{"formula": "VPd2", "sg": "Immm", "xc": "PET-OMAD-S (machine-learned potential)", "K0 [GPa]": 212}
{"formula": "NbV", "sg": "Pm-3m", "xc": "revPBE", "K0 [GPa]": 168, "measured": "NbV (alloy, Im-3m): bulk modulus 153.8 GPa (from elastic constants measured by in-situ neutron diffraction)"}
{"formula": "purple gold (AuAl2)", "xc": "DFT (PBE)", "K0 [GPa]": 105}
{"formula": "rock-salt TaC", "sg": "Fm-3m", "xc": "DFT (PBEsol)", "K0 [GPa]": 346, "measured": "bulk modulus 330 GPa"}